Mo2IrNi [P4/mmm, no. 123] by DFT (PBEsol) → average volume per atom 13.7 Å3/atom
LiTaOsPb [F-43m] by r2SCAN meta-GGA → electron band mass 0.49 m₀
YCuS2 [P-421m, no. 113] by MS1 → average volume per atom 20.7 Å3/atom; vs observed: YCuS2 (Pnma): volume 21.06 Å³/atom (diffraction)
Ba2Y2AgAuSe2Te4 [Amm2] by r2SCAN+D3(BJ)-ATM → mean high-frequency relative permittivity 7.884, mean long-wavelength refractive index 2.808